Calculated properties

r2SCAN predicts that Rb2Li2ZrS4 [C2/m] has a V_zz(Rb) of -4.01 ×10²¹ V/m², a Rb quadrupolar asymmetry parameter η_Q of 0.16, a Rb quadrupolar coupling constant C_Q (absolute value) of 12.9 MHz, a maximum rubidium nuclear quadrupole resonance (NQR) frequency of 6.50 MHz, a V_zz(Li) of -0.047 ×10²¹ V/m² and a Li quadrupolar asymmetry parameter η_Q of 0.23.

r2SCAN gives Fe3Ge [I4/mmm] an unscreened plasma frequency of 6.19 eV, a Fermi-surface rms average of v_F of 5.64 ×10⁵ m/s, a λ × ρ_0 of 8.69 ×10⁻¹⁶ Ω m², an ω_p,min of 6.17 eV, a maximum Drude plasma frequency of 6.24 eV and a ρ_0λ along the best axis of 8.53 ×10⁻¹⁶ Ω m².

r²SCAN shifted to the HSE06 gap gives K3Ir(CN)6 [Pbcn] a refractive index along the a axis at 589 nm of 1.66, a RI at 589 nm (along b) of 1.68 and an index of refraction along c at a wavelength of 589 nm of 1.67.

Experiment gives TeO2 (P41212) a transverse speed of sound of 0.62 km/s (slow shear wave). Experiment gives TeO2 (P43212) a mean speed of sound of 1.907 km/s (single crystal, 303 K). Experiment gives TeO2 (amorphous) a Debye temperature of 249 K (298 K, from elastic constants, sound velocity). Experiment gives TeO2 (tetragonal, P41212) a longitudinal speed of sound of 3.472 km/s (293 K, Hill average from single-crystal constants, ultrasonic pulse). r²SCAN+rVV10 gives TeO2 [C2/c] a bulk/shear modulus ratio of 1.47, a longitudinal sound velocity of 3.52 km s⁻¹, a shear sound velocity of 2.10 km s⁻¹, an average sound speed v_avg of 2.33 km s⁻¹, a T_D of 279 K and a minimal lattice thermal conductivity (k_min) of 0.70 W m-1 K-1.